First-principles data

Nb2F5 in Im-3m by r²SCAN => volume per atom 13 A^3/atom; vs experiment: volume 13.08 Å³/atom (diffraction)
BiSnBS4 in P21, Be on B's site, in the growth that favours it most by r2SCAN+rVV10 with HSE06 band edges (remark: further charges may be stable) => E_f(q = +1, E_F = E_VBM) 1.13 eV, E_f(q = -1, E_F = E_VBM) 2.03 eV
Fe2B7 in Pbam, (110) face, terminated by Fe2B2 over Fe2B2 and B and, on the other side, terminated by FeB3 over 4 B by r²SCAN => γ_avg 3.02 J/m2, isotropic part of the mean tensile surface stress 4.2 N/m
pre-perovskite PbTiO3 in I4/m, N on O's site, site 8h at 0.03 0.6 0 by HSE (remark: further charges may be stable) => transition level (+/−) above E_v 1.01 eV, transition level (+/−) below E_c 2.51 eV
magnesium phosphide in Ia-3, P_i defect by DD-RSH-CAM (remark: further charges may be stable) => transition level (3+/0) above E_v 0.94 eV, transition level (3+/0) below E_c 1.64 eV, acceptor level (0/−) above E_v 1.67 eV, acceptor level (0/−) below E_c 0.91 eV
ordered Hg0.5Zn0.5S in Pmc2_1, (010) face, terminated by HgS over Zn by r²SCAN => out-of-plane displacement of outer sulfur atoms (positive away from the slab centre) 0.17 Å, out-of-plane displacement of outer mercury atoms (positive away from the slab centre) -0.55 Å
KNaLaNbO5 in P4/nmm, Vac_O defect, site 8j at 0.02 0.02 0.68 by r2SCAN with HSE06 band edges (remark: further charges may be stable) => E_ZPL (hole capture, initial charge +1) 3.46 eV, Franck–Condon relaxation energy on hole trapping by the +1 charge state 1.52 eV, mean phonon energy E_ph for capture of a hole by the +1 charge state 47 meV, lower bound on the Huang–Rhys factor S for hole capture in charge state +1 32.5, classical hole capture barrier (q = +1) 0.61 eV, peak photon energy emitted if hole capture by the +1 charge state is radiative 1.93 eV
Cd4SeS3 in Pmn21, Se on Cd's site, site 4b at 0.24 0.66 0.98 by DD-RSH-CAM => double acceptor level (−/2−) above E_v 2.30 eV, double acceptor level (−/2−) below E_c 0.31 eV